Compound  Symmetry  Case  Theory  Calculated minimum direct energy gap [eV]  measured
KNa₂Sb  Fm3̄m, No. 225  at 1.5 GPa  GW (G₀W₀@PBE)  1.954  KNa2Sb (cubic, AlCu2Mn type, Fm-3m): band gap 1.0 eV (p-type)
AlN  F4̄3m, No. 216  -  GW (G₀W₀@PBEsol)  5.755  AlN (F-43m): smallest direct gap 5.93 eV (film, spectroscopic ellipsometry)
Al₃AsP₂  I4̄m2, No. 119  -  LDA (VWN)  1.753  -
rock-salt MgS  Fm3̄m, No. 225  -  GGA-PBE  3.561  -
AlAsBN  R3m, No. 160  -3% biaxial strain in the (0001) plane  HSE06+D3(BJ)  1.314  -
BaMg2P2  P-3m1  -  GW (G₀W₀@PBEsol)  2.502  -
CaO  -  -  HSE06@PBE  6.019  smallest direct gap 6.88 eV (NaCl type, single crystal, 2 K, direct gap at X point)
Al₂As₃Ga  Imm2, No. 44  -  HSE06@PBE  2.193  -